First-principles data

## PbFeO(BO3) (Pnma)
PBE results
G_iso: 25.4 GPa
isotropic Young's modulus: 64.4 GPa
effective isotropic Poisson ratio: 0.268
elastic modulus C11: 37.5 GPa
elastic modulus C12: 27.0 GPa
elastic modulus C13: 51.9 GPa

## cotunnite-type CaH2 (No. 62)
OFR2 results
average volume per atom: 11.5 A^3/atom
experiment: volume 12.23 Å³/atom (293 K, diffraction)

## Hg3Cs2S4 (No. 72)
r2SCAN results
enthalpy of formation: -0.73 eV per atom

## orthorhombic CrSmO3
rev-vdW-DF2 results
enthalpy of formation: -2.95 eV per atom

## Ni3Nb (No. 59)
B3LYP results
a: 4.284 Å
unit-cell parameter b: 5.093 Å
c lattice constant: 4.557 Å
experiment: a = 4.25, b = 5.11, c = 4.54 Å (diffraction, on the paper's own axes)

## FeKO2 (No. 61)
r2SCAN+U results
remark: in its own antiferromagnetic order
magnetic moment per atom: 0.00 μ_B/atom

## Cr2S3O12 (No. 148)
PBEsol results
remark: in its own antiferromagnetic order
magnetic moment per atom: 0.00 μ_B/atom

## AsSeI (P21/c)
r2SCAN+D4 results
a: 9.002 Å
unit-cell parameter b: 4.159 Å
c lattice constant: 13.089 Å
∠(a, c): 130.88 deg

## PdMn (No. 221)
r2SCAN results
enthalpy of formation: -0.53 eV per atom

## rock-salt TmTe, 4f electrons in the valence
HSEsol results
spin magnetic moment of Tm: 1.02 Bohr magnetons

## sulvanite-type NbCu3Se4
OFR2 results
average volume per atom: 22.0 A^3/atom

## KB3O5 (No. 14)
optB86b-vdW results
a: 9.249 Å
unit-cell parameter b: 6.661 Å
c lattice constant: 21.075 Å
∠(a, c): 94.72 deg

## vacancy-ordered double perovskite Cs2TeI6
vdW-DF3-opt2 results
enthalpy of formation: -0.85 eV per atom

## β-RuP4
MS2 results
enthalpy of formation: -0.49 eV per atom

## MnCsBr3 (No. 194)
PBE+D3 results
elastic modulus C33: 39.4 GPa
elastic modulus C44: 4.2 GPa
elastic modulus C66: 8.9 GPa
experiment: C33 39.3 GPa (single crystal, 298 K, ultrasonic phase comparison), C44 2.9 GPa (single crystal, 298 K, ultrasonic phase comparison)

## Al2Fe3Si4 (No. 63)
B3LYP results
average volume per atom: 12.4 A^3/atom
experiment: volume 12.81 Å³/atom (293 K, diffraction)